With DFT-PBEsol, we obtain for CaO2 [Cmcm] a density of 2.870 g/cm³, an average distance from each atom to its closest neighbor of 1.784 Å, an a-axis lattice constant of 4.500 Å, a lattice parameter b of 8.152 Å, a unit-cell parameter c of 4.547 Å and a mean Ca-site bond distance (CN = 8) of 2.384 Å. When CaO2 (I4/mmm) is measured, the density is 3.23 g/cm³.
With DFT-r2SCAN, we obtain for Pt6SnPb5 [R32] (-2.25% biaxial strain in the (0001) plane, other dimensions held) (remark: without LO-TO splitting) an ω_max(Γ) of 180 cm⁻¹.
Calculations on BaPtSn intermetallic [P-6m2] with WC yield a formation energy from the elements of -0.76 eV atom⁻¹.
With DFT-HSE06, we obtain for Pb₅Se₄Te [C2/m] (ε = +1.5% along [001], all other strain components zero) an average distance from each atom to its closest neighbor of 3.092 Å, a minimum first-shell coordination distance d_min of Te of 3.211 Å and a distance from Te to its farthest first-shell neighbor of 3.236 Å.
With DFT-HSE06, we obtain for BaZnO₂ (barium zinc oxide) [P3₁21] a volume per atom of 16.8 Å³ per atom. Experimentally, it has a volume of 16.84 Å³/atom (diffraction).
With DD-RSH-CAM, we obtain for the silver magnesium aluminum telluride AgMg₂AlTe₄ [I-42m] (P = 1.5 GPa) a computed smallest direct gap of 3.198 eV.
With DFT-PBEsol, we obtain for WTaMoRu intermetallic [P4mm] a volume per atom of 15.5 Å³ per atom.
Calculations on Hf₄PtPd intermetallic [P4/mmm] (uniaxially strained by -2.4% along [001]) with TM yield a volume per atom of 18.7 Å³ per atom.
Calculations on Li2GeF6 [P-31m] with DFT-PBEsol (remark: doubtful: two programs disagree under PBEsol) yield an average lattice thermal conductivity at 300 K of 3.033 W/(m·K), an in-plane (⊥ c) lattice thermal conductivity at 300 K of 2.688 W/(m·K) and a mean phonon thermal conductivity κ_ph at 300 K, excluding phonon-isotope scattering of 3.046 W/(m·K).
Calculations on the cadmium mercury zinc telluride CdHgZn₂Te₄ [P-42m] with CAM-B3LYP yield a computed electronic band gap of 3.52 eV.
With HISS, we obtain for PtTiS₂Se₂ [P-3m1] (remark: doubtful) a computed smallest direct gap of 0.992 eV.
Calculations on the sodium platinum selenide NaPt₂Se₃ [R-3m] with DFT-HSE06 (remark: without LO-TO splitting) yield an ω_max(Γ) of 236 cm⁻¹.
Calculations on CuAgAl10 [C2/m] with DFT-PBEsol yield a computed electronic band gap of 0.00 eV.
Calculations on GeO₂ (germanium(IV) oxide) [Ima2] with DFT-HSE06 yield a computed smallest direct gap of 5.841 eV. In experiments on GeO2 (rutile, P42/mnm), the band gap is 4.68 eV (10 K, optical absorption).
Calculations on the barium copper aluminum silicide BaCuAlSi₂ [I-4m2] (uniaxially strained by +0.8% along [001]) with r2SCAN+SOC yield a density of states within about 0.2 eV of the Fermi energy of 0.210 states/eV per atom, an E_strained − E_unstrained of 0.447 meV/atom and an applied uniaxial stress (σ > 0 for tension) of 0.771 GPa.
Calculations on the gold tin bismuth antimonide Au₆Sn₂BiSb₃ [Amm2] with DFT-PBEsol yield a K_0 of 89 GPa.
With PBEsol+SOC, we obtain for Mn3V2O8 [P-1] a magnetization M of 1.15 μB per atom.
Calculations on Al₂GaSbP₂ [Cm] with PET-MAD-S 1.6 (machine-learned potential) yield a G_H of 39.18 GPa, a polycrystalline Young's modulus (Hill) of 98.48 GPa, a Voigt-Reuss-Hill Poisson ratio ν_VRH of 0.257, an empirical Vickers hardness estimate of 5.915 GPa, a longitudinal sound velocity v_l (polycrystalline) of 5.696 km s⁻¹ and a transverse sound velocity v_t of the polycrystalline aggregate of 3.258 km s⁻¹.
With DFT-PBEsol, we obtain for Cd₂ZnSTe₂ [P3m1] a formation energy from the elements of -0.37 eV atom⁻¹.
Calculations on scheelite-type yttrium vanadate [I4₁/a] with DFT-r2SCAN yield a volume per atom of 11.8 Å³ per atom. Measurements on YVO4 (I41/amd) find a volume of 13.28 Å³/atom (diffraction).
Calculations on CoNi3Cu2In2 [Fmmm] with DFT-PBEsol yield a K_0 of 163 GPa.
Calculations on Al₄GaP₂As₃ [I-4m2] (ε = +1.5% along [110], all other strain components zero) with HISS yield a computed smallest direct gap of 2.517 eV.
Calculations on AlGa₄PSb₄ [R3m] with mBEEF yield a density of states within about 0.2 eV of the Fermi energy of 0.033 states/eV per atom.
Calculations on MoPt₂Co intermetallic [P4/mmm] with DFT-HSE06 (remark: doubtful: differences from other cells or methods may come from unequal k-meshes, smearings or other settings) yield an elastic stiffness c44 of 117.1 GPa.